Computed values

Calculations on ilmenite-type cadmium metastannate with B1WC yield a calculated band gap of 2.54 eV. When it is measured, the band gap is 3.07 eV (ilmenite). Calculations on MgTaAu6 (space group P4/mmm) with HISS yield a calculated band gap of 0.00 eV. With r2SCAN+rVV10, we obtain for HNiSe2 (space group Pmn2_1, orthorhombic) (on the lattice of HNiS2) a calculated band gap of 0.00 eV. With LDA+SOC, we obtain for TlCuSe (space group P4/nmm, tetragonal) a calculated band gap of 0.00 eV. Measurements on TlCuSe (P4/nmm) find a band gap of 0.56 eV (polycrystal, doped, Arrhenius fit of Hall carrier density). With r2SCAN+rVV10, we obtain for Ni2BrCl3 (space group P1, triclinic) (P1 order with 50% unlike pairs) a calculated band gap of 0.29 eV. With r2SCAN, we obtain for Cu4Zn2SiGeS8 (space group C2) (+3% uniaxial strain along [010]) a calculated band gap of 1.24 eV. Calculations on RbHg2ScTe4 (space group I222) (+0.75% shear strain between [010] and [100]) with sX-LDA yield a calculated band gap of 1.66 eV. Calculations on Au2SnSb2 (space group R-3m, rhombohedral) (-1.5% biaxial strain in the (0001) plane) with HSE06 yield a calculated band gap of 0.00 eV. With HSE06, we obtain for TaNi2B4 (space group Immm, orthorhombic) (at 1.5 GPa) a calculated band gap of 0.00 eV. Calculations on TiSn3SSe7 (space group P3m1, trigonal) (at 3 GPa) with rVV10 yield a calculated band gap of 0.00 eV. Calculations on Pt6Cu8SnPb (space group P-1) with BEEF-vdW yield a calculated band gap of 0.00 eV. Calculations on BaCdAsF (space group P4/nmm, tetragonal) (+0.75% uniaxial strain along [001]) with evGW0@PBEsol yield a calculated band gap of 1.67 eV.